DFT results

formula & symmetry & system & experiment & theory & remark & result \\
\hline
tetragonal AlLa2O6Sc & P4/mmm & at a pressure of 6 GPa & - & CHGNet 0.3.0 (machine-learned potential) & - & volume 11.9 Å³/atom \\
rock-salt NTi & - & - & density 5.43 g/cm³ (theoretical density), a = 4.239 Å (fcc metal lattice, 298 K) & PBE & - & density 5.349 g/cm³; mean distance to the nearest neighbour 2.126 Å; lattice constant a 4.251 Å; mean distance from the Ti site to its 6 nearest neighbours 2.126 Å \\
spinel CuFeRh4S8 & - & - & - & PBEsol & - & density of states within about 0.4 eV of the Fermi level 0.474 states/eV per atom; spin polarisation near the Fermi level -6.64 %; largest spin moment on one atom 2.664 μB \\
rhombohedral Cr3NiO6 & R3 & - & - & LDA & not the ground state & largest spin moment on one atom 2.624 μB \\
CdZnPBr & R3m & on the lattice of MnZnPBr & - & rev-vdW-DF2 & - & density of states within about 0.2 eV of the Fermi level 0.163 states/eV per atom; mean Fermi velocity 5.686 10⁵ m/s \\
monoclinic Al4AsP3 & Cm & - & - & PBE & - & hole mass (harmonic mean over directions) 0.318 m_e \\
anatase-type O2Sn & - & biaxially strained by -1.5% in the (100) plane & unstrained O2Sn (P42/mnm): volume 11.91 Å³/atom (diffraction) & PET-OMAD-S (machine-learned potential) & - & volume 13.4 Å³/atom \\
trigonal MoSe4W & P-3m1 & biaxially strained by +1.5% in the (0001) plane & - & GFN1-xTB (tight binding) & - & volume 19.8 Å³/atom \\